First-principles data

Al$_{2}$Ga$_{3}$InN$_{6}$ (space group Cm)
functional: HSE06@PBE
calculated widest gap near the Fermi level: 2.799 eV
calculated gap between filled and empty levels: 2.799 eV

NiHfSi (space group I$\bar{4}$m2), ε$_{biaxial}$ = -0.75%, strain plane (001) in the ordered-cell basis
functional: PBE0
calculated widest gap near the Fermi level: 1.509 eV
calculated gap between filled and empty levels: 1.509 eV

Cd$_{2}$TeSe (space group P$\bar{4}$m2)
functional: HSE06@PBE
calculated widest gap near the Fermi level: 1.213 eV
calculated gap between filled and empty levels: 1.213 eV

Mg3ZnO4 (space group Pm-3m), neutral O vacancy (next to 4 Mg and 2 Zn), 32-atom cell
functional: LDA
calculated widest gap near the Fermi level: 2.166 eV
calculated gap between filled and empty levels: 2.166 eV

Li$_{3}$Cl$_{2}$Br (space group P3m1), $\mathrm{S_{Br}}$ (site 2 of 2), 1-in-8 replacement
functional: HSE06
calculated widest gap near the Fermi level: 4.613 eV
calculated gap between filled and empty levels: 0.000 eV
net spin moment of the cell: 1 μB
largest spin moment on one atom: 0.509 μB

Mo$_{2}$W$_{2}$Se$_{5}$Te$_{3}$ (space group P3m1), $\mathrm{S_{Se}}$ (site 4 of 5), 1-in-15 replacement
functional: HSE06@PBE
calculated widest gap near the Fermi level: 0.726 eV
calculated gap between filled and empty levels: 0.726 eV

Ge2Si3 (space group C2/m), Ga substituting for Ge (next to 1 Ge and 3 Si), 1 in 12
functional: rev-vdW-DF2
calculated widest gap near the Fermi level: 0.457 eV
calculated gap between filled and empty levels: 0.000 eV

In2Al2Se3Te3, sheet
functional: AM05
calculated widest gap near the Fermi level: 0.270 eV
calculated gap between filled and empty levels: 0.270 eV

SnZrS$_{4}$ (space group Imma)
functional: r2SCANh
calculated widest gap near the Fermi level: 1.270 eV
calculated gap between filled and empty levels: 1.270 eV

Ba$_{3}$P$_{4}$ (space group Cc), neutral $\mathrm{Ba_{i}}$, 28 atoms per supercell
functional: r2SCANh
calculated widest gap near the Fermi level: 0.951 eV
calculated gap between filled and empty levels: 0.951 eV

Ge$_{4}$Si (space group C2/m)
functional: PBEsol
calculated widest gap near the Fermi level: 0.329 eV
calculated gap between filled and empty levels: 0.329 eV
experiment: Ge0.8Si0.2 (diamond, random alloy, Fd-3m): band gap = 0.85 eV (300 K)

PtSnS$_{4}$ (space group P2/m), $\mathrm{As_{S}}$ (next to 1 Pt and 2 Sn), biaxial ε$_{∥}$ = -2.25% in (001) ∥ {10-10}_hex of the parent lattice, 6.25% As-doped
functional: PBE+D3(BJ)
calculated widest gap near the Fermi level: 0.374 eV
calculated gap between filled and empty levels: 0.000 eV